DFT results

1. Sr3CaH8 (I4/mmm): HSE12s theoretical band gap 1.5 eV
2. LuGaF6 (R-3): DD-RSH-CAM theoretical band gap 13.7 eV
3. InAl₂N₃ (P3m1, No. 156): DSH theoretical band gap 2.7 eV
4. Ge₄PbC₃ (P3m1, No. 156): DFT-HSE06 theoretical band gap 0.0 eV
5. Ta2V3C2N3 (P3m1): DFT-r2SCAN theoretical band gap 0.0 eV
6. GaBAs₂ (P3m1, No. 156), +2.4% biaxial strain in the (0001) plane: DFT-PBEsol theoretical band gap 0.0 eV
7. Ag2HgO4 (I41/a): evGW@r2SCAN theoretical band gap 1.8 eV
8. ScRhPtAu (Pmmm): DFT-HSE06 theoretical band gap 0.0 eV
9. CsKH₂ (R3m, No. 160): DFT-r2SCAN theoretical band gap 3.2 eV
10. InAl₃As₂Sb₂ (R3m, No. 160): TASK theoretical band gap 1.4 eV
11. Co3GeAl2 (P4/mmm): DFT-PBEsol theoretical band gap 0.0 eV
12. HfAgZnIn (P4mm, No. 99): DFT-HSE06 theoretical band gap 0.0 eV
13. LaInTe2 (R3m), +1% uniaxial strain along [11-20]: vdW-DF theoretical band gap 1.1 eV
14. Ti₃Ta₃Si₄ (Amm2, No. 38): DFT-r2SCAN theoretical band gap 0.0 eV
15. CdHg₃ZnS₅ (R3m, No. 160), at 1 GPa: GW (G₀W₀@r2SCAN) theoretical band gap 0.8 eV
16. Li₃CaRu₂Ga₆ (R3m, No. 160): DFT-PBEsol theoretical band gap 0.0 eV
17. defect chalcopyrite CdAl₂Se₄ (I4̄, No. 82), on the lattice of MgAl2Se4: evGW0@r2SCAN theoretical band gap 3.7 eV [measured: unstrained CdAl2Se4 (I-4): band gap 3.08 eV (13 K, optical energy gap)]
18. LaCuOS (P4/nmm, No. 129): GW (G₀W₀@HSE06) theoretical band gap 3.1 eV [measured: band gap 3.14 eV (tetragonal layered LaCuOS-type, powder, optical absorption edge)]
19. Cs₄SiGeS₆ (Cm, No. 8): DFT-PBEsol theoretical band gap 2.5 eV
20. AlB4N5 (I-4m2): TPSS theoretical band gap 3.3 eV
21. KCaScF6 (P-6): DD-r2SCANH theoretical band gap 11.8 eV
22. Sr₃CaRu₄P₄ (I4mm, No. 107): r2SCAN+SOC theoretical band gap 0.0 eV
23. ZrTiSi₂O₈ (Immm, No. 71): TASK theoretical band gap 2.3 eV
24. Li₅CuO₄ (C2/m, No. 12), -0.5% biaxial strain in the (100) plane: TASK theoretical band gap 1.6 eV
25. FeVF₆ (Fm3̄m, No. 225), on the lattice of FeNbF6: PBEsol+DMFT theoretical band gap 2.2 eV
26. Mo₄GaC₂As (P6̄m2, No. 187): DFT-HSE06 theoretical band gap 0.0 eV
27. BaLuO₆Br (P312, No. 149), on the lattice of BaLuO6I: B3LYP theoretical band gap 2.9 eV
28. CdZn₄Te₅ (P3m1, No. 156), -1% biaxial strain in the (0001) plane: r2SCAN+rVV10 theoretical band gap 1.4 eV
29. Ba₂AuP (R3m, No. 160): optB88-vdW theoretical band gap 1.0 eV
30. BiRhBr₆ (C2, No. 5): RS-DDH+SOC theoretical band gap 2.6 eV
31. SnCd6S3Te4 (Cm), on the lattice of SnGe6S3Te4: DFT-PBEsol theoretical band gap 0.0 eV
32. Be₄S₃O (P4̄3m, No. 215): DFT-HSE06 theoretical band gap 3.5 eV